How well do first-principles methods describe C8H7NO4S (P-1)?

Volume
- experiment: 10.22 Å³/atom (150 K, diffraction)
- calculated, r2SCAN+rVV10: 9.79 Å³/atom